First-principles data

Within PET-OMAD-S (machine-learned potential), rock-salt yttrium monophosphide (Fm-3m) is found to have a cell volume per atom of 22 Å3/atom. As measured, it has a volume of 22.57 Å³/atom (diffraction). Within r2SCAN+rVV10, the Ni-Co compound NiCo (Pm-3m) is found to have a near-Fermi-level density of states (DOS, window half-width ≈ 0.2 eV) of 1.108 states/eV per atom, a Fermi-surface average of v$_F$ of 3.693 10⁵ m/s, a DOS spin polarization near E$_F$ of -73.47 % and a maximum site-projected spin moment of 1.981 μ_B. In the lab, NiCo (Fm-3m) shows an ordered moment of 1.8 μB (for Co, neutron diffraction). Within PET-OMat-S (machine-learned potential), K$_2$YBiSe$_3$S (Pm) is found to have a Hill shear modulus of 21.91 GPa, an E$_{Hill}$ of 54.36 GPa, a maximum zone-centre phonon frequency ω$_{max}$ of the modelled cell of 222.2 1/cm, an energy relative to the composition-weighted average of K$_2$YBiS$_4$ and K$_2$YBiSe$_4$ in their P2/m forms of 1.07 meV per atom, a Poisson's ratio (Hill) of 0.240 and a v$_L$ (polycrystal) of 3.768 km s⁻¹. Within DFT (r2SCAN), CaHN (Pnma) is found to have a calculated band gap of 2.6 eV. the strontium tin telluride SrSn$_2$Te$_3$ (P-3m1) was studied in DFT (r2SCAN) (remark: without LO-TO splitting), where its ω$_{max}$(Γ) equals 142 1/cm. the cesium scandium selenide CsScSe$_2$ (P-3m1) was studied in PET-OMAD-S (machine-learned potential), where its lowest Γ-point phonon frequency excluding acoustic modes (imaginary reported as negative) equals 52.30 1/cm. CaClI (C2/m) was studied in rVV10, where its lowest Γ-point phonon frequency excluding acoustic modes (imaginary reported as negative) equals 40.81 1/cm. GaAlB$_2$P$_4$ (Pm) (-2.4% biaxial strain in (100), no Poisson relaxation) was studied in DFT (PBEsol), where its lowest Γ-point phonon frequency excluding acoustic modes (imaginary reported as negative) equals 54.35 1/cm.